First-principles data

AM05 run on AlZn2Pt (space group P63/mmc, no. 194), substitutional Si impurity at the Al site, site fraction 1/8 (remark: doubtful: it includes the strain energy of another functional's geometry) finished: substitution energy = 0.3 eV
PBEsol run on CrAs2 (space group Pnn2, no. 34), substitutional Se impurity at the As site, site fraction 1/24 finished: computed HOMO-LUMO energy gap ΔEHL = 0.000 eV
r²SCAN+rVV10 run on Cs3KCl4 (space group Cmmm), neutral Cs vacancy (site 2 of 2), 32-atom cell, from the pure elements finished: energy of formation = 5.9 eV
PBEsol run on Zn2Ni7Ca3 (space group C2/m, no. 12), substitutional In impurity at the Zn site, site fraction 1/6 finished: electronic DOS in a window of about ±0.4 eV centered on the Fermi energy = 0.776 states/eV per atom
LDA run on Zn3HgCd3Te7 (space group R3m, no. 160), substitutional Mg impurity at the Zn site (site 1 of 3), site fraction 1/9 (remark: doubtful: it includes the strain energy of another functional's geometry) finished: substitution energy = -1.3 eV
HSE06 run on Al3PtTaTi (space group Amm2, no. 38) finished: electronic DOS in a window of about ±0.2 eV centered on the Fermi energy = 0.295 states/eV per atom
PBEsol run on ZnPdRhY (space group F-43m, no. 216) finished: cell volume per atom = 17 Å^3/atom
mBEEF run on HfGeO4 (space group P21212), neutral Ge-on-Hf antisite, 24-atom cell, from the pure elements (remark: doubtful: it includes the strain energy of another functional's geometry) finished: energy of formation = 6.1 eV
HSE06 run on InMnCsCl6 (space group P312, no. 149) finished: cell parameter a = 6.650 Å, lattice constant c = 7.833 Å, crystal density = 2.853 g cm⁻³, avg. NN distance rNN = 2.644 Å, closest atom–atom distance = 2.534 Å
HSE06 run on PdMn3Nb2 (space group P63/mmc, no. 194) finished: electronic DOS in a window of about ±0.4 eV centered on the Fermi energy = 0.649 states/eV per atom
r2SCAN run on Zr6FeGa2 (space group P-62m), neutral Fe-on-Zr antisite (14-fold site), 27-atom cell finished: electronic DOS in a window of about ±0.4 eV centered on the Fermi energy = 0.947 states/eV per atom, spin polarization P close to the Fermi level = -1.54 %, total spin magnetic moment of the cell = 3.045 Bohr magnetons, maximum atom-resolved spin moment = 2.938 Bohr magnetons
r2SCAN run on PdIrLa2(110) (space group Fm-3m, no. 225), 10.1 Å slab finished: workfunction = 2.6 eV
TM run on WMo3Se8 (space group P-6m2) finished: computed largest Eg near the Fermi energy = 0.864 eV, computed HOMO-LUMO energy gap ΔEHL = 0.864 eV
rVV10 run on NbCl3Br (space group C2/m, no. 12), neutral Cl-site vacancy (2-fold site), 30 atoms/cell finished: total spin magnetic moment of the cell = 1 Bohr magnetons, maximum atom-resolved spin moment = 0.135 Bohr magnetons
r2SCAN run on Mo2TiSiC4 (space group P3m1, no. 156) finished: cell parameter a = 3.310 Å, lattice constant c = 10.36 Å, crystal density = 5.336 g cm⁻³, avg. NN distance rNN = 1.976 Å, closest atom–atom distance = 1.933 Å
GAM run on H2V2O5(100) (space group C2/m, no. 12), 11.9 Å slab finished: workfunction = 5.2 eV
HSE12 run on PtSSe (space group C2/m, no. 12), two-dimensional crystal, 1L finished: computed band gap Eg = 2.4 eV
PBEsol run on CsPbI3 (space group Cmcm), neutral I-on-Pb antisite, 30-atom cell, from the pure elements (remark: doubtful: the cell, or its vacuum, may be too small for this result) finished: energy of formation = 2.3 eV
r2SCAN run on LuZnSn2 (space group P4/nmm), (100) surface, 6.4 Å film finished: avg. NN distance rNN = 2.862 Å, slab thickness d between the centres of the outermost atoms = 4.666 Å, closest atom–atom distance = 2.614 Å
HSE06 run on Cu2CaGeS4(100) (space group I-42m, no. 121), 5.8 Å slab finished: computed band gap Eg = 2.3 eV
HISS run on ZrS2 (space group R-3m), sheet, 1 layer finished: IP = 7.5 eV; vs measured: ZrS2 (P-3m1): ionisation energy = 6.9 eV (single crystal, (001) face, photoemission threshold)
HSE06 run on Ga3N2As (space group P3m1, no. 156), neutral N-site vacancy (site 3 of 4), 36 atoms/cell finished: electronic DOS in a window of about ±0.4 eV centered on the Fermi energy = 0.112 states/eV per atom
HSE06 run on CuPt6W (space group P4/mmm, no. 123), substitutional Ag impurity at the Cu site, site fraction 1/4 (remark: doubtful: it includes the strain energy of another functional's geometry) finished: substitution energy = 0.6 eV
r²SCAN+SOC run on Zn2AuPd6(010) (space group Fmmm, no. 69), 10.9 Å slab (remark: doubtful: it includes the strain energy of another functional's geometry) finished: specific surface energy = 1.6 J m⁻²